DFT results

## Sr24MnIr7O48 in P-1
HSE06 results
computed band gap: 0.40 eV

## TaBSe in R-3m
rev-vdW-DF2 results
computed band gap: 0.00 eV

## strontium tungsten nitride (SrWN3) in P1
HSE06 results
computed band gap: 1.98 eV

## BaSr11Co6Si12O42 in P1
r2SCAN+U results
computed band gap: 3.70 eV

## Bi7InGe6O24 in R3
r2SCANh results
computed band gap: 4.10 eV

## LaZrSbO6 in P312
HSE06 results
computed band gap: 5.10 eV

## spinel Na2MoO4
G0W0 with spin-orbit coupling results
computed band gap: 7.48 eV
observed: optical gap = 4.57 eV (absorption edge from [F(R)hv]^2 plot, UV-Vis diffuse reflectance)

## wurtzite InP in P63mc
HSE06 results
computed band gap: 1.44 eV
observed: InP (P63mc): band gap = 1.42 eV (nanostructure, 300 K, photoluminescence)

## bismuth molybdenum oxide (Bi6MoO12) in R-3
an optimally tuned hybrid with spin-orbit coupling results
computed band gap: 2.58 eV

## Sr3AgMg8(PO4)8 in P-1
PBE0 results
computed band gap: 3.33 eV

## thallium copper tin telluride (Tl2Cu2SnTe4) in Fmm2
r2SCANh results
computed band gap: 0.86 eV

## CdPo in F-43m
r2SCAN+rVV10 results
computed band gap: 0.00 eV